Simulation summary

Calculations on Ta2CTe2 (R-3m) (on the lattice of Ta2CSe2) with rVV10 yield a N(E) within ~0.2 eV of EF of 0.210 states/eV per atom.
With GGA-PBEsol, we obtain for ordered CdS0.25Se0.75 (Pmmm) (remark: without LO-TO splitting) a highest phonon wavenumber at q = 0 (without LO–TO splitting) of 204 cm^-1.
With DFT-LDA, we obtain for PdPtSn2 (Pmn21) a N(E) within ~0.4 eV of EF of 0.287 states/eV per atom.
Calculations on Ba3HfO9Zr2 (P-3m1) with r2SCAN+D3(BJ)-ATM yield a mean clamped-ion dielectric constant of 4.437, a directionally averaged long-wavelength refractive index of 2.106 and a birefringence (ne − no) of 0.000.
Calculations on ordered In0.4Al0.6P (I-4m2) (at p = 1 GPa) with HSE yield a computed energy band gap of 2.03 eV.
With r2SCAN+D3(BJ)-ATM, we obtain for AgCsF6FrGa (F-43m) (remark: doubtful) an orientationally averaged effective hole mass (harmonic average) of 2.444 m0.
Calculations on Ga2PdRh3 (P2/m) with r²SCAN yield a lowest zone-centre optic mode frequency (negative when imaginary) of 63.17 cm^-1.
With AM05, we obtain for ordered Sr2.5Ca1.5RuN4 (P1) (remark: doubtful: it includes the strain energy of another functional's geometry) a ΔHf of -0.77 eV/atom.
Calculations on Ta2Co (I4/mcm) (-2% biaxial strain in the (001) plane) with r2SCAN+SOC yield a volume of 14.9 A^3/atom. Experimentally, unstrained Ta2Co (I4/mcm) has a volume of 15.49 Å³/atom (diffraction).
With SevenNet-0 (machine-learned potential), we obtain for AgCa2Cd (Fm-3m) a shear modulus (VRH average) of 13.65 GPa, a Young's modulus (Voigt–Reuss–Hill average) of 36.08 GPa, an elastic stiffness c11 of 49.64 GPa, an elastic stiffness c12 of 25.75 GPa, an elastic stiffness c44 of 14.92 GPa and a VRH Poisson's ratio of 0.322.
With GGA-PBEsol, we obtain for TiZnZr (I4mm) a volume of 17.7 A^3/atom.
Calculations on NiRu2W (P4/mmm) with DFT-LDA yield a volume of 12.9 A^3/atom.
Calculations on ordered Ba2Si0.5Ge0.5S2Se2 (Pm) with GGA-PBEsol yield a computed energy band gap of 2.02 eV.
Calculations on ordered Cd0.75Hg0.25SbAs (R3m) with PET-OMat-S (machine-learned potential) yield a volume of 27.2 A^3/atom.
Calculations on LiCuGa2Se3S (P1) with HSE yield a ΔHf of -0.86 eV/atom.
With PET-OMAD-S (machine-learned potential), we obtain for Ga4Mg4N3P (I4mm) a ΔHf of -0.39 eV/atom.
Calculations on ordered Ba0.5Ca0.5WO4 (I-4) with GGA-PBEsol yield a mean clamped-ion dielectric constant of 3.719, a directionally averaged long-wavelength refractive index of 1.929 and a birefringence (ne − no) of 0.007.
Calculations on WSTe (P-3m1) with optB88-vdW yield a volume of 22.4 A^3/atom.
With GGA-PBEsol, we obtain for CdPb2S4Sn (R-3m) (lattice parameters set to Pb2CdSnSe4 values) (remark: without LO-TO splitting) a highest phonon wavenumber at q = 0 (without LO–TO splitting) of 208 cm^-1.
With HSE, we obtain for CoNbRuSi2 (I-4m2) (lattice parameters set to NbCoNiSi2 values) a computed energy band gap of 0.00 eV.
Calculations on NiSiTa (F-43m) with WC (remark: without LO-TO splitting) yield a highest phonon wavenumber at q = 0 (without LO–TO splitting) of 307 cm^-1.
Calculations on ordered In0.25Ga0.75P (Pm) (at p = 6 GPa) with WC yield a volume of 20.4 A^3/atom.
Calculations on O3Sr (Aea2) with r2SCAN+D4 yield a lowest zone-centre optic mode frequency (negative when imaginary) of 63.44 cm^-1, a mean clamped-ion dielectric constant of 2.869 and a directionally averaged long-wavelength refractive index of 1.694.
With HSE, we obtain for Al2Y (P6/mmm) (remark: without LO-TO splitting) a highest phonon wavenumber at q = 0 (without LO–TO splitting) of 357 cm^-1.
With PET-OMat-S (machine-learned potential), we obtain for RbS2Y (R3m) a ΔHf of -1.86 eV/atom.
With TM, we obtain for FeB-type MnB (Pnma) (+1% biaxial strain in the (100) plane) a magnetic moment of 0.96 μB/atom. When unstrained MnB (Pnma) is measured, the saturation moment per atom is 0.93 μB (VSM).
With r2SCAN+rVV10, we obtain for As2Ni2Ta (P-3m1) a volume of 14.9 A^3/atom.
Calculations on BCNa (P63/mmc) (biaxially strained by -3% in the (0001) plane) with r2SCAN+D3(BJ)-ATM yield a strain-induced change in total energy of 33.40 meV atom⁻¹ and an avg. in-plane stress (+ = tension) of -20.38 GPa.
With DFT-LDA, we obtain for NiPdSi4 (P4/mmm) a N(E) within ~0.4 eV of EF of 0.302 states/eV per atom.
With GGA-PBEsol, we obtain for zircon-type AsO4Y a ΔHf of -2.41 eV/atom.
Calculations on B3InN4 (P-43m) with GGA-PBEsol yield a cell parameter a of 3.998 Å, a volumetric mass density of 5.284 g/cc and an average nearest-neighbor distance ⟨dNN⟩ of 1.705 Å.
With optB88-vdW, we obtain for WC-type NNb (P-6m2) ([11-20], [0001] shear strain component = +1.2%) a lowest zone-centre optic mode frequency (negative when imaginary) of 488.9 cm^-1.